Computed values

compound & space group & system & theory & remark & result & experiment \\
\hline
Ba4Cu2AsP & P2/m & - & HISS & doubtful & electron effective mass 0.36 m_e & - \\
KLiS & P-6m2 & - & SevenNet-0 (machine-learned potential) & - & stiffness matrix element C44 11.61 GPa; ν (Hill average) 0.226; speed of sound (longitudinal, polycrystalline) 5.133 km s⁻¹; transverse acoustic velocity vT in polycrystalline form 3.055 km s⁻¹; Debye characteristic temperature from elastic data 351.3 K & - \\
C4Si3Ti & R3m & - & r2SCAN & - & volume per atom 11.0 Å3/atom & - \\
TaPd3 & Pmmn & on the lattice of TaNi3 & PBEsol & - & DOS within ~0.2 eV of EF 0.416 states/eV per atom & - \\
HfZr2 & P6/mmm & (0001)-plane biaxial strain: -1.5%, cell clamped out of plane & rev-vdW-DF2 & without LO-TO splitting & top zone-centre optical mode 177 1/cm & - \\
MgZr2Zn & P4/mmm & - & MS2 & - & heat of formation -0.07 eV/atom & - \\
AlIrMnTa & F-43m & ε_[111] = +1.5%, uniaxial & HSE06 & - & volume per atom 14.1 Å3/atom & - \\
zinc-blende InSb & F-43m & ε_[110] = +1%, uniaxial & PBEsol & without LO-TO splitting & top zone-centre optical mode 173 1/cm & unstrained InSb (zinc blende, F-43m): highest zone-centre phonon = 180 cm⁻¹ (Raman spectroscopy) \\
BiCl6InK2 & R3 & [11-20], [0001] shear strain component = +2.25% & DD-r²SCANH & - & calculated bandgap energy 4.15 eV & - \\
AsSr4 & Pm-3m & using the Ba4As cell parameters & PBEsol & doubtful & ρ(300 K) 168.7 μΩ·cm & - \\
cubic spinel AgIn5S8 & F-43m & - & LDA & - & DOS within ~0.4 eV of EF 0.268 states/eV per atom & - \\
AlH6K2Li & Fm-3m & at a pressure of 3 GPa & LDA & - & lowest zone-center optical phonon frequency (negative if imaginary) 179.0 1/cm; average ε∞ 3.900; long-wavelength refractive index n∞ averaged over polarisation directions 1.975; ne − no 0.000 & - \\